Simulation summary

DFT-r2SCAN run on AlC3Nb4 MAX phase finished: mean atomic volume = 13.0 Å³ per atom
DFT-PBEsol run on AlRu2Ti (space group P4/mmm), uniaxial strain ε = +1% along [001] finished: mean atomic volume = 13.7 Å³ per atom
DFT-PBEsol run on ordered AlP0.5As0.5 (space group P-4m2) finished: mean atomic volume = 21.7 Å³ per atom
PW91 run on Be4CdS5 (space group R3m) finished: mean atomic volume = 16.4 Å³ per atom
DFT-PBE run on CaLaAlO4 (space group I4mm), +2% biaxial strain in the (110) plane finished: mean atomic volume = 12.7 Å³ per atom
PET-OMat-S (machine-learned potential) run on CNNaO (space group R3m) finished: mean atomic volume = 14.8 Å³ per atom [measured: volume 13.93 Å³/atom (diffraction)]
DFT-PBE run on TlAlH4 (space group C2/c) finished: mean atomic volume = 12.0 Å³ per atom
DFT-r2SCAN run on HfO6Sr2Zr (space group C2/m) finished: mean atomic volume = 13.8 Å³ per atom
DFT-PBE run on YGa2Al3N6 (space group P3m1) finished: mean atomic volume = 12.2 Å³ per atom
vdW-DF run on BiFe2SbO6 (space group Cm) finished: mean atomic volume = 14.6 Å³ per atom
MEAM (force field) run on C3Si2 (space group R3m) finished: mean atomic volume = 8.8 Å³ per atom
PET-MAD-S 1.6 (machine-learned potential) run on HfLaLiO6Ti (space group F-43m), external pressure of 2.5 GPa finished: mean atomic volume = 12.3 Å³ per atom
rigid-ion Morse (force field) run on GeO6SiSn (space group P2) finished: mean atomic volume = 18.0 Å³ per atom
DFT-PBE run on GeHfO4 (space group P2_1) finished: mean atomic volume = 25.6 Å³ per atom [measured: GeHfO4 (I41/a): volume 10.34 Å³/atom (diffraction)]
GFN1-xTB (tight binding) run on CNTi2 (space group R-3m), uniaxial strain ε = +1.2% along [1-100] finished: mean atomic volume = 9.6 Å³ per atom
DFT-PBEsol run on BaO6SrTi2 (space group Fm-3m), uniaxial strain ε = -3% along [111] finished: mean atomic volume = 12.1 Å³ per atom
rev-vdW-DF2 run on NbTe4W (space group P-6m2) finished: mean atomic volume = 26.0 Å³ per atom
DFT-PBEsol run on ordered HgSe0.5Te0.5 (space group R3m) finished: mean atomic volume = 32.6 Å³ per atom
DFT-r2SCAN run on C4MoNbTi2 (space group P2/m) finished: mean atomic volume = 10.5 Å³ per atom
DFT (LDA) run on NbO6Pb2Tl (space group Amm2) finished: mean atomic volume = 14.7 Å³ per atom
DFT-PBE run on RuSb4 (space group P2_1/c) finished: mean atomic volume = 25.8 Å³ per atom
SevenNet-l3i5 (machine-learned potential) run on ordered Cd0.8Hg0.2Te (space group Imm2), uniaxial strain ε = +1% along [100] finished: mean atomic volume = 36.6 Å³ per atom
GFN1-xTB (tight binding) run on ordered WSe1.75Te0.25 (space group P3m1) finished: mean atomic volume = 18.9 Å³ per atom
PET-OMat-S (machine-learned potential) run on Ge2NiPd3Si2 (space group Pm) finished: mean atomic volume = 15.2 Å³ per atom